InGaAlSb$_{3}$ (space group Cm), -3% [001] uniaxial strain | HSE06 | energy difference ΔE with respect to the unstrained lattice: 4.768 meV/atom | σ (uniaxial, tension positive): -1.597 GPa
Cu$_{2}$GaAlS$_{4}$ (space group P1) | WC (remark: doubtful: it includes the strain energy of another functional's geometry) | energy difference ΔE with respect to the I$\bar{4}$2m ordered configuration: 40.01 meV/atom
TiCoPtAl (space group F$\bar{4}$3m), -2.4% [001] uniaxial strain | GGA-PBEsol | average volume per atom: 14 Å3/atom
Pd$_{3}$S (space group Cmcm), -1% biaxial strain parallel to (010) | HSE06 | mean density of states in a window of roughly ±0.2 eV centred on E$_{F}$: 0.192 states/eV per atom
SnPt$_{2}$SSe$_{5}$ (space group Cm) | r2SCAN+D3(BJ) | average volume per atom: 23 Å3/atom
BaBi$_{2}$S$_{6}$ (space group P$\bar{3}$1m) | GGA-PBEsol | formation energy per atom: -0.3 eV per atom
MgHg$_{2}$ZnTe$_{4}$ (space group P$\bar{4}$m2), +0.5% [001] uniaxial strain | WC | theoretical E$_{g}$^dir: 0.436 eV
MgLi$_{2}$SiS$_{4}$ (space group I$\bar{4}$2m) | r²SCAN (remark: without LO-TO splitting) | highest-frequency Γ mode without LO–TO splitting: 528 1/cm
hafnium tungstate (space group P$\bar{3}$m1), -2% biaxial strain parallel to (0001) | rev-vdW-DF2 | average volume per atom: 16 Å3/atom
CaO$_{6}$I$_{2}$ (space group C2/c) | r²SCAN | average volume per atom: 16 Å3/atom; vs observed: CaO6I2 (P21/c): volume = 15.66 Å³/atom (diffraction)
K2SCl4I2 (space group I4/mmm) | r²SCAN | formation energy per atom: -1.0 eV per atom
Au$_{3}$Cu$_{4}$Si (space group P4/mmm) | PET-OMat-S (machine-learned potential) (remark: without LO-TO splitting) | highest-frequency Γ mode without LO–TO splitting: 249 1/cm
RhPtAl2 (space group P4/mmm) | r²SCAN | average volume per atom: 14 Å3/atom
Ta$_{2}$AuNiCu$_{2}$In$_{2}$ (space group P$\bar{4}$m2) | AM05 | mean density of states in a window of roughly ±0.2 eV centred on E$_{F}$: 0.548 states/eV per atom
NaCdVO4 (space group Cmcm) | r²SCAN | net magnetization: 0.0 μB per atom
HfZrNi$_{8}$As$_{4}$ (space group Cmmm), -1% biaxial strain parallel to (100) | r²SCAN | longest center-to-vertex distance in the Ni coordination polyhedron: 2.571 angstrom | strain component in the direction normal to (100): 1.065 %
K$_{2}$PbBr$_{4}$ (space group C2/m) | r²SCAN | formation energy per atom: -1.7 eV per atom
manganese sulfide (space group P4$_{2}$/mnm), lattice parameters set to CdS values | PBEsol+SOC | theoretical band gap E$_{g}$: 0.2 eV
Cu$_{3}$Nb$_{2}$S$_{8}$ (space group P$\bar{3}$m1), lattice parameters set to Pd$_{3}$Nb$_{2}$S$_{8}$ values | r2SCAN+D3(BJ) | mean nearest-neighbour (NN) spacing: 2.296 angstrom | mean distance between the copper site and the 4 closest atoms: 2.385 angstrom
Ba$_{3}$Cu$_{6}$SiGe$_{2}$ (space group C2/m) | HSE06 | mean density of states in a window of roughly ±0.4 eV centred on E$_{F}$: 0.305 states/eV per atom
C$_{10}$H$_{8}$I$_{2}$N$_{2}$Pt (space group C2/c), P = 1.5 GPa | rVV10 (remark: doubtful: the cell may not be fully relaxed) | electron effective mass m*: 2.68 m₀
ZrTi$_{3}$Bi$_{2}$P$_{2}$ (space group P3m1) | r²SCAN | reflectance (589 nm): 46.42 % | n(589 nm): 3.353 | extinction coefficient κ (λ = 589 nm): 2.467 | n(193 nm): 1.451 | extinction coefficient κ (λ = 193 nm): 2.198
Mn3Pt7 (space group C2/m), -3% uniaxial strain along [010], other dimensions held | r²SCAN | mean nearest-neighbour (NN) spacing: 2.691 angstrom | shortest Pt–neighbor distance in the first coordination shell: 2.671 angstrom | longest center-to-vertex distance in the Pt coordination polyhedron: 2.816 angstrom
Hf$_{2}$TiVO$_{8}$ (space group Pmm2), P = 3 GPa | GGA-PBEsol | mean density of states in a window of roughly ±0.4 eV centred on E$_{F}$: 0.241 states/eV per atom | spin polarisation near the Fermi level: 80.39 % | highest spin magnetic moment among all atomic sites: 0.875 μ_B
ScNi$_{2}$Cd (space group Fm$\bar{3}$m) | TM | average volume per atom: 15 Å3/atom
In$_{7}$Te (space group Fm$\bar{3}$m), under uniaxial strain of +1.5% in the [110] direction, other dimensions fixed | r²SCAN | theoretical band gap E$_{g}$: 0.0 eV
CoPdNi$_{4}$ (space group C2/m), -1.5% [100] uniaxial strain | PET-OMat-S (machine-learned potential) | energy difference ΔE with respect to the unstrained lattice: 1.129 meV/atom | σ (uniaxial, tension positive): -2.031 GPa
ordered W$_{0.5}$Mo$_{0.5}$Se$_{2}$ (space group Cmm2) | HSE06 (remark: doubtful: it includes the strain energy of another functional's geometry) | formation energy per atom: -0.7 eV per atom
La4Ti3O12 (space group R-3) | PBEsol+U | theoretical E$_{g}$^dir: 3.445 eV; vs observed: band gap = 3.9 eV (powder, diffuse reflectance)
ordered In$_{0.5}$Al$_{0.5}$As (space group P3m1) | AK13 | theoretical band gap E$_{g}$: 1.6 eV
Au$_{2}$SnSb (space group P4/mmm), +0.8% [110] uniaxial strain | LDA | theoretical band gap E$_{g}$: 0.0 eV
Fe$_{4}$Co$_{2}$SiGe (space group P$\bar{4}$m2), +2.25% [001]/[100] shear strain | optPBE-vdW | mean density of states in a window of roughly ±0.2 eV centred on E$_{F}$: 0.423 states/eV per atom | spin polarisation near the Fermi level: 43.48 % | highest spin magnetic moment among all atomic sites: 2.648 μ_B